Calculations on CeRh3B (space group Pm-3m) with DFT (PBEsol) yield a length of lattice vector a of 4.178 Å, a mass per unit volume of 10.47 g/cm^3 and an average nearest-neighbour interatomic distance of 2.262 Å. Measurements on it find a = 4.176 Å (diffraction).
Calculations on ordered BBr1.5I1.5 (space group Pm, #6) with HSE06+D3 yield a d_min(I–first shell) of 2.111 Å and a distance from I to its farthest first-shell neighbor of 2.113 Å.
Calculations on Pt2NiZn (space group I4/mmm, #139) (ferromagnetic (110) planes stacked antiferromagnetically) with DFT (r2SCAN) (remark: doubtful: the average over energy may be far from the value at the Fermi level itself, and can even change the other way) yield a mean density of states in a window of roughly ±0.4 eV centred on E_F of 0.620 states/eV per atom.
With DD-RSH-CAM, we obtain for Fr2NiH4 (space group I4/mmm, #139) (under 3 GPa pressure) a threshold energy for strong absorption (10 per micrometer) of 4.789 eV, a reflectivity at 589 nm of 7.423 %, a n at 589 nm of 1.749, an extinction coefficient at 589 nm of 0.000, a n at 193 nm of 1.825 and an extinction coefficient at 193 nm of 0.286.
With LAK, we obtain for Ni4Rh5Zn (space group P4/mmm, #123) a mean density of states in a window of roughly ±0.2 eV centred on E_F of 1.279 states/eV per atom.
Calculations on Nb2SiC (space group P63/mmc, #194) ((0001) in-plane biaxial strain of -1%) with DFT (PBEsol) yield an average volume per atom of 13.5 Å^3/atom.
Calculations on Mo2Co3Pt2Ni (space group I-4m2, #119) with DFT (PBEsol) yield an average volume per atom of 12.5 Å^3/atom.
Calculations on Mg3WO6 (space group R3, #146) with DFT (r2SCAN) yield a hole effective mass (harmonic mean over directions) of 1.937 m_e, a Hill-averaged shear modulus G_H of 87.76 GPa, an aggregate Young's modulus Y (VRH) of 223.0 GPa, an elastic tensor component C11 of 297.8 GPa and an elastic tensor component C12 of 117.1 GPa.
Calculations on Ni7CuN2 (space group P4/mmm, #123) with PBEsol+DMFT yield a calculated energy band gap of 0.00 eV.
Calculations on Ca3SnO5 (space group I4/mcm, #140) with DFT (PBEsol) yield a softest optical mode frequency at q = 0 (negative if unstable) of -168.2 cm-1.
With hybrid DFT (HSE06), we obtain for ScCu4Sn (space group F-43m, #216) a mean density of states in a window of roughly ±0.2 eV centred on E_F of 0.556 states/eV per atom.
With DFT (PBEsol), we obtain for Sb2AlP2As (space group I4/mmm, #139) a Hill-averaged shear modulus G_H of 52.83 GPa, an aggregate Young's modulus Y (VRH) of 131.7 GPa, an elastic tensor component C11 of 155.6 GPa, an elastic tensor component C12 of 90.41 GPa, an elastic tensor component C13 of 16.85 GPa and an elastic tensor component C33 of 218.4 GPa.
With hybrid DFT (HSE06), we obtain for HfTa (space group Pm-3m, #221) a calculated energy band gap of 0.00 eV.
With HSE06+D3(BJ), we obtain for C6H4ClNO (space group P21, #4) (under 1 GPa pressure) a calculated minimum direct energy gap of 2.595 eV.
With MACE-MPA-0 (machine-learned potential), we obtain for RuNi2Al3 (space group P-3m1, #164) ((11-20) in-plane biaxial strain of -0.75%) an average volume per atom of 12.5 Å^3/atom.
With TASK, we obtain for magnesium telluride (space group P42/mnm, #136) (-1% uniaxial strain parallel to [100]) a calculated energy band gap of 4.69 eV. In the lab, unstrained MgTe (phase not stated) shows a band gap of 3.5 eV (approximate value).
With DFT (PBEsol), we obtain for Pd2CuAl (space group P4/mmm) a mean density of states in a window of roughly ±0.2 eV centred on E_F of 0.181 states/eV per atom and an average band velocity magnitude at E_F of 6.879 10⁵ m/s.
With PET-OMat-S (machine-learned potential), we obtain for In3Al2N4As (space group Imm2) a bulk modulus B of 114 GPa.
With rev-vdW-DF2, we obtain for TiNbMo2S8 (space group P-6m2, #187) an average volume per atom of 18.4 Å^3/atom.
Calculations on thortveitite-type magnesium pyroarsenate (space group C2/m, #12) (+2% uniaxial strain parallel to [010]) with DFT (PBEsol) yield a calculated energy band gap of 3.15 eV.
With DFT (PBEsol), we obtain for Zr2Mo2CrC5 (space group R3m, #160) (+2% uniaxial strain parallel to [0001]) a magnetic moment per atom of 0.18 μB per atom.
Calculations on tetragonal SrTiO3 (space group I4/mcm) (-2% biaxial strain in the (001) plane) with WC yield a calculated minimum direct energy gap of 2.135 eV. In experiments on unstrained SrTiO3 (perovskite, I4/mcm), the band gap is 3.26 eV (single crystal, 3 K, optical absorption).
Calculations on Ti4PdPtNi2Si4 (space group Pm, #6) (using the Hf4PdPtNi2Si4 cell parameters) with HSE03 yield a calculated energy band gap of 0.76 eV.
With HSEsol, we obtain for NiCuAl (space group Imma) (at 4.5 GPa) an average volume per atom of 11.8 Å^3/atom.